First-principles data

Calculations on Al5 In1 N6 (P3m1) with LDA yield a theoretical minimum direct band gap of 1.465 eV.

With PBEsol, we obtain for BaSrTi2O6 (P4/mmm) (-2.4% uniaxial strain along [110]) an avg. transverse strain ε_T of 0.597 %.

Calculations on argutite (germanium dioxide) (-2.4% uniaxial strain along [001]) with rigid-ion Morse (force field) (remark: without LO-TO splitting) yield an ω_max(Γ) of 982 cm-1. Experiment gives unstrained GeO2 (rutile, P42/mnm) a highest zone-centre phonon of 870 cm⁻¹ (single crystal, nonpolarized backscattering Raman).

Calculations on ordered Cd0.5Hg0.5S0.5Te0.5 (P3m1) with PBEsol+D3 (remark: without LO-TO splitting) yield an ω_max(Γ) of 278 cm-1.

With r2SCAN, we obtain for MnP-type nickel monosilicide (Pnma) (-1% biaxial strain in the (001) plane) an atomic volume of 11.8 Å^3/atom. When unstrained NiSi (Pnma) is measured, the volume is 12.09 Å³/atom (diffraction).

With PBEsol, we obtain for Y2ScAlO6 (P4/mmm) (on the lattice of La2ScAlO6) a theoretical minimum direct band gap of 2.322 eV.

Calculations on Al1 K1 O6 Zr2 (Amm2) with LDA yield a theoretical minimum direct band gap of 3.410 eV.

With PBE, we obtain for As1 Br1 Cr1 Li1 (P3m1) a theoretical density of 4.545 g/cm3, an average nearest-neighbor distance of 2.619 angstrom, a lattice parameter a of 3.688 angstrom, a unit cell dimension c of 6.632 angstrom and an average of the 6 shortest interatomic distances from the Br site of 2.815 angstrom.